[r²SCANh] PaCoSn in F4̄3m: calculated Eg = 0.62 eV
[r²SCAN+U] Mg₁₁Mn₆Fe₆O₃₂ in R32: calculated Eg = 1.51 eV
[r²SCAN+rVV10] Sc₄AsS₃ in I4/mmm: calculated Eg = 0.00 eV
[r²SCAN] Zr₃C₂Sb in P6₃/mmc: calculated Eg = 0.00 eV
[B3LYP] Pt₇RhO₁₅F in P3₁: calculated Eg = 1.14 eV
[HSE06] Li₂₄V₈O₃₁(O₂) in Cm: calculated Eg = 4.60 eV
[DD-r²SCANH with spin-orbit coupling] defect chalcopyrite HgGa₂S₄: calculated Eg = 3.02 eV [experimental value: band gap = 2.84 eV]
[r²SCANh] Ag₃₂O₁₅N₁₆TeS₈ in P1: calculated Eg = 1.60 eV
[r²SCAN+U] BiNiO₃ in R3c: calculated Eg = 0.00 eV [experimental value: BiNiO3 (triclinic distorted perovskite, P-1): band gap = 1.1 eV (powder, soft X-ray emission and absorption)]
[r²SCAN] Hf3Os2Au2 in R3: calculated Eg = 0.00 eV
[r²SCAN] La₄Y₂O₉ in C2/m: calculated Eg = 3.90 eV
[DD-RSH-CAM with spin-orbit coupling] PbZrO₃ in Pnma: calculated Eg = 3.82 eV
[HSE06] Bi2Sn2Se5 in P21/m: calculated Eg = 0.75 eV
[HSE06] orthorhombic BiF₃: calculated Eg = 6.17 eV
[HSEsol] Ag₁₆Mg₇SnGe₈Se₃₂ in P4̄: calculated Eg = 0.85 eV
[r²SCAN] CaWB4 in Cmmm: calculated Eg = 0.00 eV
[HSE06] Li4ZnTeO6 in C2/c: calculated Eg = 4.95 eV
[HSE06] Al₅As₃S₃ in Pmc2₁: calculated Eg = 3.19 eV
[HSE06] LiSr₄CuSe₂F₆ in P4̄m2: calculated Eg = 3.26 eV
[HSE06] ordered Mg₀.₂Zn₀.₈S in P3m1: calculated Eg = 3.15 eV
[r²SCAN] Mg₃Ta₅Si₄N₁₄ in P3m1: calculated Eg = 0.00 eV
[HSE06] Cs₂Cu₄TiMoTe₄Se₄ in C2: calculated Eg = 1.10 eV
[HSE06] SrAgScTeO6 in Pc: calculated Eg = 4.01 eV
[HSE06] spinel MgRh₂O₄ in Fd3̄m: calculated Eg = 3.10 eV